DFT results

A sheet of HfSSe was studied in PW91, where its computed smallest direct gap equals 1.598 eV.
tetragonal EuRh₄B₄ in P4₂/nmc was studied in PBE+U, where its volume equals 12.0 Å³/atom.
Within DFT (LDA), Re3S4Cl in P-1 (-1.5% biaxial strain in the (001) plane) is found to have a computed smallest direct gap of 1.149 eV.
Within DFT (PBE), trigonal Si₂CGe in P3m1 (+3% biaxial strain in the (0001) plane, other dimensions held) is found to have a density of states within about 0.4 eV of the Fermi level of 0.157 states/eV per atom and a mean in-plane stress, positive in tension of 6.386 GPa.
cubic In₄CN₃ in Pm3̄m (on the lattice of Hf4CN3) was studied in DFT (PBEsol), where its density of states within about 0.2 eV of the Fermi level equals 0.279 states/eV per atom, its shear modulus (Hill average) equals 127.0 GPa, its Young's modulus (Hill average) equals 329.2 GPa, its elastic constant C11 equals 453.4 GPa, its elastic constant C12 equals 175.4 GPa and its elastic constant C44 equals 119.7 GPa.
Within PW91, rhombohedral ZrNbN₂ in R3̄m is found to have a density of states within about 0.2 eV of the Fermi level of 0.376 states/eV per atom and a mean Fermi velocity of 8.074 10⁵ m/s.
hexagonal TaVCo₆ in P6̄m2 was studied in AM05, where its density of states within about 0.2 eV of the Fermi level equals 0.964 states/eV per atom.
Within DFT (PBEsol), monoclinic Zr₂WHfSi₄ in Pm (remark: doubtful: it includes the strain energy of another functional's geometry) is found to have an energy of formation of -0.70 eV/atom.
Within PET-OMat-S (machine-learned potential), tetragonal Ta₂NbMo₂C₅ in I4/mmm (-3% biaxial strain in the (001) plane, other dimensions held) is found to have an energy relative to the unstrained cell of 54.92 meV/atom and a mean in-plane stress, positive in tension of -29.35 GPa.
Within PBE+D3(BJ), PbBi6Te10 in R-3m (-0.75% biaxial strain in the (0001) plane) is found to have a strain normal to the (0001) plane of 0.835 %.
cubic NiSi₂ in Fm3̄m was studied in RPBE, where its volume equals 13.8 Å³/atom. In the lab, NiSi2 (Fm-3m) shows a volume of 13.17 Å³/atom (diffraction).
Within PET-OMat-S (machine-learned potential), Ru2PdNi2Si10 in R3m is found to have an elastic constant C44 of 33.03 GPa, a Poisson's ratio (Hill average) of 0.417, a longitudinal speed of sound in a polycrystal of 5.790 km/s, a transverse speed of sound in a polycrystal of 2.186 km/s and an elastic Debye temperature of 301.5 K.
orthorhombic HfSiO₄ in Cmmm was studied in DFT (LDA), where its computed band gap equals 1.75 eV. In experiments on HfSiO4 (amorphous), the band gap is 6.0 eV.
A sheet of Mo2SeTe3 (+1% uniaxial strain in its plane, at right angles to a shortest lattice vector, other dimensions held) was studied in optB88-vdW (remark: doubtful), where its ionization energy equals 5.07 eV.
Within DFT (r2SCAN), L12 Pt₃Ni (+1% biaxial strain in the (001) plane) is found to have a computed band gap of 0.00 eV.
Within PBEsol+D3, tetragonal MgSnO₂ in P4mm (at 2 GPa) is found to have a mean electron mass of 0.44 m_e.